First-principles data

LuHfPd2 in Pm | DFT-PBEsol | electronic density of states near the Fermi level (within about 0.4 eV): 0.602 states/eV per atom | mixing energy relative to LuPd and HfPd in the Cmcm structure: 18.40 meV/atom
Si4C3Ge in P-43m, at 8 GPa | WC | volume per atom: 12.1 A^3/atom
Na3AsS4 in Pmn21 | PET-OMAD-S+D3(BJ) (machine-learned potential) | min. optical phonon freq. at Γ (imag. as negative): 27.70 cm⁻¹
boron nitride in F-43m, +3.6% uniaxial strain along [001], other dimensions held | AM05 | min. optical phonon freq. at Γ (imag. as negative): 990.1 cm⁻¹
lithium zinc antimonide in F-43m | PET-OMAD-S (machine-learned potential) | min. optical phonon freq. at Γ (imag. as negative): 152.3 cm⁻¹
alpha-cristobalite GeO2 in P41212, +2% biaxial strain in the (110) plane | BLYP | energy difference ΔE with respect to the unstrained lattice: 1.261 meV/atom | mean in-plane stress σ_∥ (positive = tensile): 0.825 GPa
RbSc2Cl7 in Cmmm | DFT-r2SCAN | mass density: 2.660 g cm⁻³ | ⟨d_NN⟩: 2.647 Å | cell parameter a: 8.074 Å | lattice constant b: 13.12 Å | lattice parameter c: 4.990 Å | mean first-shell distance ⟨R⟩ for the Cl site: 2.799 Å
PdTeO3 in P21/m | PBEsol+DMFT | long-time d-shell moment in the paramagnet (maximum over sites): 0.000 μB | maximum instantaneous local moment of a d shell: 0.800 μB
Cd7S4Te3 in Imm2 | DFT-PBEsol | volume per atom: 28.4 A^3/atom
ordered Al0.8In0.2P0.8Sb0.2 in I-4 | HISS | bulk modulus K: 84 GPa
BaMg2AgIn in I4mm | DFT (LDA) | electronic density of states near the Fermi level (within about 0.2 eV): 0.825 states/eV per atom
ordered Al0.25In0.75P in Pm-3m | DFT-r2SCAN | computed E_g: 0.00 eV; vs observed: Al0.25In0.75P (alloy, P63mc): band gap 2.05 eV (nanostructure, 300 K, cathodoluminescence)
BiSAt in P21/m, +1.5% uniaxial strain along [100] | HSE06+D3(BJ) | computed E_g: 1.77 eV
Ga2AlB2P5 in Cm | r2SCAN+D3(BJ) | reciprocal of the direction-averaged inverse hole effective mass: 0.381 m0
ScTaP2 in I41/amd | MVS | electronic density of states near the Fermi level (within about 0.2 eV): 0.445 states/eV per atom
YAgNiGe2 in I-4m2 | PET-OMat-S (machine-learned potential) | min. optical phonon freq. at Γ (imag. as negative): 78.06 cm⁻¹
RbTlIn2Cl4 in P2/m, +3.6% biaxial strain in the (010) plane | DFT (LDA) | energy difference ΔE with respect to the unstrained lattice: 7.709 meV/atom | mean in-plane stress σ_∥ (positive = tensile): 1.090 GPa
MgNi3S4 in P-43m, on the lattice of MnNi3S4 | MACE-MPA-0 (machine-learned potential) (remark: without LO-TO splitting) | highest optical phonon frequency at Γ: 419 cm⁻¹
GaAlAs2 in R-3m | DFT-r2SCAN | resistivity–mean free path product in the basal plane: 10.39 10⁻¹⁶ Ω m² | ρ_0λ along c: 8.794 10⁻¹⁶ Ω m²
Ta3Nb2CN4 in P-6m2 | DFT-PBEsol | volume per atom: 10.8 A^3/atom
NiCu3In2 in P-3m1 | DFT-r2SCAN | cell parameter a: 4.282 Å | lattice parameter c: 5.418 Å | mass density: 9.244 g cm⁻³ | ⟨d_NN⟩: 2.618 Å | d_min(In–first shell): 2.603 Å | longest In–neighbour distance in the first coordination sphere: 3.171 Å
Zr2Sn in I4/mcm | DFT-HSE06 | electronic density of states near the Fermi level (within about 0.2 eV): 0.374 states/eV per atom | modulus of rigidity (Hill average): 73.47 GPa | isotropic Young's modulus in the Voigt–Reuss–Hill (VRH) scheme: 181.2 GPa | elastic tensor component C11: 189.4 GPa | elastic tensor component C12: 72.57 GPa | elastic tensor component C13: 67.38 GPa
ZrRuFeSi in F-43m | DFT-r2SCAN | mass density: 8.274 g cm⁻³ | ⟨d_NN⟩: 2.621 Å | cell parameter a: 6.053 Å | average Si-site bond length (8 nearest neighbors): 2.621 Å
Ti2VAlC2 in P3m1 | DFT-r2SCAN | electronic density of states near the Fermi level (within about 0.4 eV): 0.357 states/eV per atom
Cd5SeTe4 in R3m | DFT-r2SCAN | computed E_g: 0.83 eV; vs observed: Cd5SeTe4 (alloy, F-43m): band gap 1.43 eV (photoluminescence)
ordered Sr0.5Ca0.5S in R-3m | DFT-r2SCAN (remark: doubtful) | average lattice thermal conductivity at room temperature: 8.853 W/(m·K) | lattice thermal conductivity κ_L along c at room temperature: 7.815 W/(m·K) | average κ_L at room temperature (isotopically pure): 9.081 W/(m·K)
BaAgO2 in P4/mmm | DFT (LDA) | electronic density of states near the Fermi level (within about 0.2 eV): 0.166 states/eV per atom | mean Fermi speed: 7.908 10⁵ m/s
RaAu2Cl6 in Immm | DFT-r2SCAN | electronic density of states near the Fermi level (within about 0.2 eV): 0.131 states/eV per atom
Nb6WAl in Pm-3 | PET-MAD-S 1.6 (machine-learned potential) | min. optical phonon freq. at Γ (imag. as negative): 107.5 cm⁻¹
CdZn2Se3 in Imm2, at 2 GPa | DFT-PBEsol (remark: without LO-TO splitting) | highest optical phonon frequency at Γ: 232 cm⁻¹
MgIn2GeN4 in I-42m, -1.5% biaxial strain in the (100) plane, other dimensions held | DFT-HSE06 | computed E_g^dir: 2.114 eV | energy difference ΔE with respect to the unstrained lattice: 6.550 meV/atom | mean in-plane stress σ_∥ (positive = tensile): -5.341 GPa
PtPb2 in Fm-3m | RPA@r2SCAN | formation energy from the elements: -0.19 eV per atom